Q: What does r2SCAN+D4 give for As₂O₃ [Pc, #7]?
A: The V/N is 16 Å³ per atom.
When As2O3 (P21/c) is measured, the volume is 15.41 Å³/atom (diffraction).

Task: estimate the DFT (r2SCAN) result for MgMnRh2 [P4/mmm].
Answer: maximum magnetic moment on an individual atom 3.84 μ_B, saturation magnetization 0.00 T, absolute value of the spin polarization at EF 0.0 % and energy gain of the FM state over the most stable alternative spin configuration -57 meV per magnetic atom